When PbO in I4/m is calculated with DFT (LDA) (remark: without LO-TO splitting), the highest zone-center phonon is 504 cm-1.

We ran HSE06+D3(BJ) on GeHg<sub>3</sub>S<sub>4</sub> in P1, no. 1 (remark: without LO-TO splitting) and found that its highest zone-center phonon is 417 cm-1.

When ordered Ge<sub>0.75</sub>Sn<sub>0.25</sub>S<sub>0.5</sub>Se<sub>0.5</sub> in Cmmm, no. 65 is calculated with DFT-PBEsol (remark: without LO-TO splitting), the highest zone-center phonon is 224 cm-1.

When Cu<sub>2</sub>GeHgS<sub>2</sub>Te<sub>2</sub> in Fmm2, no. 42 (+0.8% biaxial strain in the (010) plane) is calculated with DFT (r2SCAN) (remark: without LO-TO splitting), the highest zone-center phonon is 307 cm-1.

When ordered Hf<sub>0.5</sub>Zr<sub>0.5</sub>Cu in P4mm, no. 99 is calculated with DFT (r2SCAN) (remark: without LO-TO splitting), the highest zone-center phonon is 205 cm-1.

We ran DFT-PBEsol on NiBi2 in C2/m (remark: without LO-TO splitting) and found that its highest zone-center phonon is 217 cm-1.

When NbPt2 in I4/mmm is calculated with GAM (remark: without LO-TO splitting), the highest zone-center phonon is 189 cm-1.

When AlGa<sub>2</sub>P<sub>2</sub>Sb in I-4m2, no. 119 (at 1.5 GPa) is calculated with DFT (r2SCAN) (remark: without LO-TO splitting), the highest zone-center phonon is 425 cm-1.

When Br<sub>4</sub>Cs<sub>2</sub>InK in P2/m, no. 10 is calculated with DFT (r2SCAN) (remark: without LO-TO splitting), the highest zone-center phonon is 112 cm-1.

We ran DFT-PBEsol on Zn4SiGeO8 in F-43m (remark: without LO-TO splitting) and found that its highest zone-center phonon is 770 cm-1.

In the lab, unstrained HgSe (F-43m) shows a highest zone-centre phonon of 133 cm⁻¹ (90 K, Raman scattering). We ran PET-OMAD-S+D3(BJ) (machine-learned potential) on mercuric selenide in Pnma, no. 62 (-1.5% biaxial strain in the (100) plane) (remark: doubtful: it relaxed to a cell whose proportions differ from the given one's by over 8%; without LO-TO splitting) and found that its highest zone-center phonon is 197 cm-1.

We ran hybrid DFT (HSE06) on ordered YGa<sub>1.5</sub>Al<sub>1.5</sub> in Pmmm, no. 47 (remark: without LO-TO splitting) and found that its highest zone-center phonon is 283 cm-1.